Simulation summary

Within HSE06@PBE, Rb$_2$TaNbO$_6$ (Pmm2, #25) is found to have a calculated smallest direct gap of 4.315 eV.
ScInAl$_2$N$_4$ (Pm, #6) was studied in DFT-PBE, where its mean distance from the In site to its 4 nearest neighbours equals 2.165 Å.
Within DFT-PBE, In$_2$HfGeO$_7$ (Cm, #8) is found to have a calculated smallest direct gap of 2.540 eV.
Pt2NBr (P-4m2) was studied in DFT-PBEsol (remark: without LO-TO splitting), where its highest zone-center phonon frequency equals 700 cm-1.
dilithium manganese silicate (Fmm2, #42) (+1% (100) biaxial strain) was studied in PBEsol+U, where its largest spin moment on one atom equals 3.984 μB.
InSbSe$_3$ (R3m, #160) (-0.75% (0001) biaxial strain) was studied in DFT (LDA), where its volume equals 25 Å³/atom.
Within LAK, ordered Si$_{0.5}$Sn$_{0.5}$ (P6$_3$/mmc, #194) is found to have a density of states within about 0.2 eV of the Fermi level of 0.444 states/eV per atom, a mean Fermi velocity of 10.65 10⁵ m/s and an energy relative to the I-4m2 structure of 2.43 meV/atom.
Within DFT-PBEsol, Ca$_2$ZrMnBi$_4$ (P$\bar{4}$m2, #115) is found to have a volume of 27 Å³/atom.
VN (P63/mmc) was studied in GFN1-xTB (tight binding), where its volume equals 8 Å³/atom. Experiment gives VN (Fm-3m) a volume of 8.82 Å³/atom (293 K, diffraction).
Within DFT-r2SCAN, Sn2Ge5C (P3m1) is found to have a formation energy of 0.3 eV/atom.
B2 caesium chloride (-1% (111) biaxial strain) was studied in DFT-PBEsol (remark: without LO-TO splitting), where its highest zone-center phonon frequency equals 100 cm-1. Experimentally, CsCl (Pm-3m) has a highest zone-centre phonon of 101 cm⁻¹ (film, far-infrared transmission).
Fe$_2$Pt$_3$ (R$\bar{3}$m, #166) (-1% (0001) biaxial strain) was studied in DFT (LDA), where its volume equals 13 Å³/atom.